DFT results

optB88-vdW run on Hg3 S4 Sn1(100) slab [#121], 12.0 Å film finished: theoretical smallest direct gap = 0.596 eV
HSE06 run on ordered Mg0.5Zn0.5Te, thin film exposing the (110) face, about 11 Å thick, with S for the outermost Te finished: theoretical smallest direct gap = 2.410 eV
LDA run on Sb2SeTe2 [P21/m], sheet, 1 layer finished: theoretical smallest direct gap = 0.943 eV [lab value: bulk Sb2SeTe2 (alloy, R-3m): band gap 0.42 eV (98 K, FTIR)]
r²SCAN run on Cd1 Pb2 Se2 Te1 [#164] finished: theoretical smallest direct gap = 1.136 eV
LDA run on C1 S1 Y2(11-20) slab [#194], 3.7 Å film finished: theoretical smallest direct gap = 1.061 eV
HSE06@PBE run on SrSO3 [P21/m], (010) surface, 7.9 Å film finished: theoretical smallest direct gap = 5.661 eV
HSE06 run on Lu1 S2 Tl1(11-20) slab [#166], 3.9 Å film finished: theoretical smallest direct gap = 3.334 eV
HSE06 run on Ac2 S2 Te1 [#164] finished: theoretical smallest direct gap = 3.385 eV
r²SCAN+SOC run on Cd3 Pb1 S4 [#8] finished: theoretical smallest direct gap = 2.213 eV
r²SCAN run on Pb5Se2Te3 [Immm], (100) surface, 4.4 Å film (remark: doubtful: the cells may differ in a second way, such as a distortion that only some of them made, so their differences needn't come from the stated change) finished: theoretical smallest direct gap = 1.394 eV
vdW-DF3-opt2 run on Sr2SiF8 [C2/m], (001) surface, 4.4 Å film finished: theoretical smallest direct gap = 6.127 eV
GAM run on KZnSb [P63/mmc], (11-20) surface, 9.0 Å film finished: theoretical smallest direct gap = 0.976 eV